DFT results

Within HSE06, W5Mo4 in I4/mmm, no. 139 (at 10 GPa) is found to have an electronic DOS in a window of about ±0.2 eV centered on the Fermi energy of 0.365 states/eV per atom.
Mn4TlAl in Cmmm, no. 65 was studied in HSEsol, where its theoretical energy gap equals 0.0 eV.
Mg5CdHfO8 in Immm, no. 71 was studied in PBEsol, where its εs equals 14.
RbCsPdC2 in P3m1, no. 156 was studied in PET-OMAD-S (machine-learned potential) (remark: without LO-TO splitting), where its highest-frequency Γ mode without LO–TO splitting equals 1817 cm⁻¹.
CIN in R3m (at 3 GPa) was studied in HSE06+D3, where its theoretical energy gap equals 5.3 eV.
Ag2B2SeS3 in P1, no. 1 was studied in evGW0@PBEsol, where its theoretical energy gap equals 2.5 eV.
GeBiO2I in I4mm, no. 107 was studied in PBEsol, where its refractive index at 193 nm equals 1.741, its Im(ñ) at 193 nm equals 1.966 and its directionally averaged long-wavelength refractive index equals 2.856.
Within HSE06, chalcopyrite ZnSiAs2 in I-42d (at 1 GPa) is found to have a theoretical energy gap of 1.8 eV. In the lab, ZnSiAs2 (I-42d) at ambient pressure shows a band gap of 1.7 eV.
Ag4Si in I-42m, no. 121 was studied in r2SCAN, where its formation enthalpy equals 0.1 eV atom⁻¹.
Within BEEF-vdW, Ti4Nb3MoN4 in I4mm (remark: doubtful: the cell and its end members may not have kept one structure) is found to have an alloy formation enthalpy from the P4/nmm parent compounds TiMoN and TiNbN of 57.16 meV/atom.
Cu6SnWSe7S in R3m, no. 160 was studied in PET-MAD-S 1.6 (machine-learned potential), where its bulk modulus K equals 53 GPa.
Within rMS-RPBEl, HgO in P3221 is found to have a theoretical smallest direct gap of 1.818 eV.